tetragonal In2PbF4 [I4/mmm, no. 139], two-dimensional structure, N = 4 layers by HISS+SOC → theoretical smallest direct gap 2.407 eV
trigonal Mg3RhAg2(10-10) [P-3m1, no. 164], slab thickness = 11.8 Å by HSE06 → density of states within about 0.2 eV of the Fermi level 0.307 states/eV per atom
tetragonal CdSnBi2(110) [I-42d, no. 122], slab thickness = 7.1 Å by HSE06 → theoretical smallest direct gap 0.608 eV
hexagonal trinickel aluminide (Ni3Al) [P6_3/mmc, no. 194] by GGA-PBEsol → density of states within about 0.4 eV of the Fermi level 0.996 states/eV per atom, spin polarisation near the Fermi level -17.82 %, largest spin moment on one atom 0.174 μB [experiment: Ni3Al (cubic Cu3Au type (L1_2), Pm-3m): ordered moment = 0.075 μB (for Ni, magnetisation)]
monoclinic FeCo2(001) [C2/m, no. 12], slab thickness = 4.0 Å by HISS → magnetic moment 2.32 μB/atom
orthorhombic Ba2CuZn(110) [Amm2, no. 38], slab thickness = 9.8 Å by r²SCAN → density of states within about 0.2 eV of the Fermi level 0.947 states/eV per atom
hexagonal HfPdAs(10-10) [P-62m, no. 189], slab thickness = 23.0 Å by HSE06 (remark: doubtful: it includes the strain energy of another functional's geometry) → surface energy 1.61 J/m2
Mg3Au4Zn [P4/mmm], (110) surface, 9.2 Å film by r²SCAN+SOC → density of states within about 0.2 eV of the Fermi level 0.273 states/eV per atom
InAl3PAs3 [Pmm2], Ga substituting for Al (site 3 of 3), 1 in 12 by AM05 (remark: doubtful: it includes the strain energy of another functional's geometry) → substitution energy 0.23 eV
bixbyite indium sesquioxide by r²SCAN+rVV10 (remark: doubtful: it includes the strain energy of another functional's geometry) → formation energy -1.92 eV/atom [experiment: formation enthalpy = -925.79 kJ/mol (cubic, 298.15 K)]
rhombohedral Na12P4SbSe15 [R3m, no. 160] by SOGGA11 → largest spin moment on one atom 0.187 μB
tetragonal SrNi4Cu8 [I4/mmm, no. 139] by PET-OMat-S (machine-learned potential) → shear modulus (Hill average) 44.75 GPa, Young's modulus (Hill average) 118.9 GPa, elastic constant C11 213.4 GPa, elastic constant C12 40.00 GPa, elastic constant C13 84.48 GPa, elastic constant C33 202.3 GPa
Rh14CuAl [P4/mmm], neutral Al-on-Rh antisite (site 4 of 5), 32-atom cell, from the pure elements by r²SCAN+SOC (remark: doubtful: it includes the strain energy of another functional's geometry) → formation energy -2.17 eV
lisiguangite (CuPtBiS3), (001)-oriented surface, slab thickness = 6.2 Å by r²SCAN → electron affinity 4.43 eV
RhBiS [P213], Pb substituting for Bi, 1 in 8 by HSE06 → theoretical widest gap near the Fermi level 0.737 eV, theoretical gap between filled and empty levels 0.000 eV
tetragonal SrNbNO2(100) [I4cm, no. 108], slab thickness = 8.3 Å by vdW-DF2 → electron affinity 3.03 eV